Simulation summary

| crystal | space group | case | experimental value | theory | remark | result |
|---|---|---|---|---|---|---|
| hexagonal BAs | P6₃/mmc | 2D form, 3-layer | - | hybrid DFT (HSE06) | - | electron affinity 4.84 eV |
| cubic ZnAl₂S₄ | Fd3̄m | neutral vacancy on the Zn sublattice (V(Zn)), 28-atom supercell | - | optB88-vdW | doubtful: the moment doesn't fit the electron count, so bands are partly filled on this k-mesh | net spin moment of the cell 0.564 μB; largest spin moment on one atom 0.086 μB |
| Ge₂TeSe | - | 2D form | - | DFT (r2SCAN) | doubtful: it includes the strain energy of another functional's geometry | energy of mixing from GeSe and GeTe as such sheets 9.138 meV/atom |
| tetragonal BaO₂ | I4/mmm | (001) facet, slab thickness = 3.4 Å | - | HSE06@PBE | - | electron affinity 1.12 eV |
| tetragonal Mg₂CdPbF₈ | I4/mmm | - | - | DFT (PBE) | doubtful | electron effective mass 1.97 electron masses |
| trigonal ScInN₂ | P3m1 | - | - | DFT (PBE) | - | bulk modulus 130 GPa |
| ScTaAlGaSi2 | C2 | - | - | DFT (PBEsol) | doubtful: it includes the strain energy of another functional's geometry | energy of mixing from ScTaGa2Si2 and ScTaAl2Si2 in the C2 structure 3.889 meV/atom |
| monoclinic ScIn₄AlN₆ | Cm | - | - | DFT (PBE) | - | calculated widest gap near the Fermi level 0.741 eV; calculated gap between filled and empty levels 0.741 eV |
| Zn4TeSSe2 | Pm | - | - | PW91 | - | volume 24.5 Å³ per atom |
| HfZrTiN3 | Imm2 | - | - | DFT (PBEsol) | - | density of states within about 0.4 eV of the Fermi level 0.386 states/eV per atom |
| TaSnS4 | P-3m1 | neutral Sn vacancy, 24-atom cell | - | PBE+D3(BJ) | - | density of states within about 0.4 eV of the Fermi level 0.640 states/eV per atom |
| hexagonal ZrTiInN | P6̄m2 | Pb substitutional on In (Pb(In)) (next to 6 In and 6 Ti), substitution level 1/8 | - | DFT (r2SCAN) | - | substitution energy 0.62 eV |
| Bi₄S₃Te₃ | - | As substitutional on S (As(S)) (3-fold site) in a sheet, substitution level 1/6 | - | DFT (PBE) | - | substitution energy 1.49 eV |
| BiSbSe₃ | - | 2D form | - | DFT (PBE) | - | calculated band gap 0.58 eV |
| cubic CrReO₄ | P4̄3m | - | CrReO4 (C2/m): ordered moment 1.91 μB (for Cr, 2 K, neutron powder diffraction) | HSE03 | - | calculated widest gap near the Fermi level 0.482 eV; calculated gap between filled and empty levels 0.482 eV; largest spin moment on one atom 3.937 μB |
| tetragonal BaYAs | I4/mmm | (100) facet, slab thickness = 8.9 Å | - | DFT (PBE) | - | density of states within about 0.2 eV of the Fermi level 1.066 states/eV per atom |
| rhombohedral InGaNAs | R3m | (112̄0) facet, slab thickness = 5.6 Å | - | DFT (PBE) | - | surface energy 0.15 J/m² |
| cubic Ni₂AgSn | Fm3̄m | (110) facet, slab thickness = 4.3 Å | - | DFT (PBEsol) | - | mean distance to the nearest neighbour 2.579 Å; distance between the film's outermost nuclei 2.875 Å; shortest distance between two atoms 2.576 Å |
| wurtzite InN | P6₃mc | (101̄0) facet, slab thickness = 9.3 Å | InN (P63mc): electron affinity 5.8 eV | rSCAN | - | electron affinity 4.90 eV |
| rhombohedral LuGaO₃ | R3c | (112̄0) facet, slab thickness = 8.1 Å | - | DFT (r2SCAN) | - | surface energy 1.36 J/m² |
| cubic InP | F4̄3m | - | volume 25.03 Å³/atom (diffraction) | PET-MAD-S 1.6 (machine-learned potential) | - | volume 25.7 Å³ per atom |
| antifluorite Mg2Ge | Fm-3m | (111) surface, 11.1 Å film | bulk Mg2Ge (CaF2 type, Fm-3m): band gap 0.57 eV (indirect, optical) | HSE06@PBE | - | calculated band gap 0.96 eV |
| monoclinic IrPd₂NiGe₂ | P2₁/m | - | - | DFT (PBE) | - | density of states within about 0.4 eV of the Fermi level 0.394 states/eV per atom |
| monoclinic InGa₂Al₃As₆ | Pm | Si substitutional on Ga (Si(Ga)) (site 1 of 2), substitution level 1/4 | - | RPBE+D3 | doubtful: it includes the strain energy of another functional's geometry | substitution energy 1.37 eV |
| cubic PbSn | F4̄3m | neutral vacancy on the Pb sublattice (V(Pb)), 32-atom supercell | - | RPBE | doubtful | density of states within about 0.4 eV of the Fermi level 0.474 states/eV per atom |
| rhombohedral In₂GaAl₂As₅ | R3m | (112̄0) facet, slab thickness = 8.3 Å | - | DFT (PBEsol) | - | electron affinity 4.07 eV |
| monoclinic SnGeSiN₄ | Cm | neutral vacancy on the Ge sublattice (V(Ge)) (6-fold site), 28-atom supercell | - | TPSS | - | net spin moment of the cell 0.047 μB; largest spin moment on one atom 0.337 μB |
| CoFe | - | (110)-cut slab, about 10 Å thick, with aluminum in place of the outermost iron | - | DFT (PBE) | - | calculated band gap 0.00 eV |
| monoclinic BiSb₃Te₆ | Pm | - | - | PBE+D3(BJ) | - | mean spacing of the layers 9.943 Å |
| orthorhombic PdNiGe₂ | Pmm2 | (110) facet, slab thickness = 7.3 Å | - | DFT (r2SCAN) | doubtful: it includes the strain energy of another functional's geometry | surface energy 0.79 J/m² |
| FeRu₃ | - | (0001)-cut slab, approximately 8 Å thick | - | DFT (PBEsol) | doubtful | lattice constant a 5.274 Å; mean distance to the nearest neighbour 2.488 Å; height between the outermost atoms 6.137 Å |
| orthorhombic ZrSi₂ | Cmcm | neutral vacancy on the Zr sublattice (V(Zr)), 30-atom simulation cell, Si-rich chemical potentials | - | DFT (r2SCAN) | - | formation energy 2.03 eV |